r2SCAN meta-GGA predicts that FeGe [Cmcm] has an atomic volume of 15 Å^3/atom. In experiments on FeGe (P213), the volume is 12.89 Å³/atom (diffraction).

r2SCAN meta-GGA gives the indium nitride In2N [P-3m1] an atomic volume of 20 Å^3/atom.

r2SCAN meta-GGA predicts that the aluminum titanium tantalum nitride AlTiTaN4 [I212121] has an atomic volume of 11 Å^3/atom.

r2SCAN meta-GGA gives Ti11CrGa6 intermetallic [P-62m] an atomic volume of 16 Å^3/atom.

r2SCAN meta-GGA predicts that Ni2Pd3Ag [P4/mmm] has an atomic volume of 14 Å^3/atom.

r2SCAN+rVV10 predicts that AlP3O6F6 [R-3] (ISPIN = 1) has an atomic volume of 13 Å^3/atom.

r2SCAN meta-GGA predicts that the scandium gallium oxide Sc2GaO4 [P21/c] has an atomic volume of 12 Å^3/atom.

r2SCAN+rVV10 predicts that SiSe [Cmcm] has an atomic volume of 25 Å^3/atom.

r2SCAN+U gives the copper hafnium oxide Cu3HfO5 [P-1] an atomic volume of 11 Å^3/atom.

HSE06 hybrid DFT predicts that NiCO3 [P6322] has an atomic volume of 9 Å^3/atom. Experimentally, NiCO3 (R-3c) has a volume of 8.98 Å³/atom (diffraction).

r2SCAN meta-GGA predicts that the hafnium germanide Hf6Ge [Cmcm] has an atomic volume of 21 Å^3/atom.

r2SCAN meta-GGA predicts that Mn2GaSi [P-31m] has an atomic volume of 14 Å^3/atom.

r2SCAN+U gives the calcium yttrium nickel fluoride CaYNiF7 [P63mc] an atomic volume of 17 Å^3/atom.

r2SCAN meta-GGA gives Ni3SiH [Pm-3m] an atomic volume of 9 Å^3/atom.

r2SCAN+rVV10 predicts that the magnesium cadmium germanide Mg2Cd4Ge3 [Immm] has an atomic volume of 22 Å^3/atom.

r2SCAN+rVV10 gives Sn2SeS [P21/m] an atomic volume of 26 Å^3/atom.

r2SCAN meta-GGA predicts that the barium tantalum oxide Ba8Ta9O27 [P4/mmm] has an atomic volume of 14 Å^3/atom.

r2SCAN+U predicts that the zinc titanium oxide Zn2Ti2O5 [P-3m1] has an atomic volume of 14 Å^3/atom.

r2SCAN meta-GGA gives BaZnO [Cmcm] an atomic volume of 21 Å^3/atom.

r2SCAN+rVV10 gives the lithium beryllium fluoride Li2BeF4 [Pnma] an atomic volume of 9 Å^3/atom. Measurements on Li2BeF4 (R-3) find a volume of 10.82 Å³/atom (diffraction).

r2SCAN meta-GGA predicts that Co2Al intermetallic [Pnma] (ISPIN = 1) has an atomic volume of 11 Å^3/atom.

r2SCAN meta-GGA predicts that WAlCN [P63mc] has an atomic volume of 9 Å^3/atom.

r2SCAN+U predicts that the iron gallium chromium oxide Fe2GaCrO6 [Cm] has an atomic volume of 11 Å^3/atom.

r2SCAN meta-GGA predicts that V3BC2 [Cmcm] (ISPIN = 1) has an atomic volume of 9 Å^3/atom.

r2SCAN+U gives the zinc vanadium oxide Zn3VO5 [P21] an atomic volume of 13 Å^3/atom.

r2SCAN meta-GGA predicts that FePO4 [C2221] has an atomic volume of 16 Å^3/atom. Experiment gives FePO4 (P3121) a volume of 13.66 Å³/atom (293 K, diffraction).

r2SCAN meta-GGA predicts that the yttrium indium nitride Y2In3N5 [R3m] has an atomic volume of 15 Å^3/atom.

r2SCAN+rVV10 gives ZnSi2Bi2 [P3] an atomic volume of 26 Å^3/atom.

r2SCAN+rVV10 predicts that Sn2Sb2Te5 [P-3m1] has an atomic volume of 33 Å^3/atom.

r2SCAN+U gives the barium cobalt platinum oxide BaCoPtO4 [P21/m] an atomic volume of 15 Å^3/atom.

r2SCAN meta-GGA gives Na2AgNiF6 [P21/c] an atomic volume of 13 Å^3/atom.

r2SCAN+rVV10 predicts that GaTiSbO6 [P21/c] has an atomic volume of 11 Å^3/atom.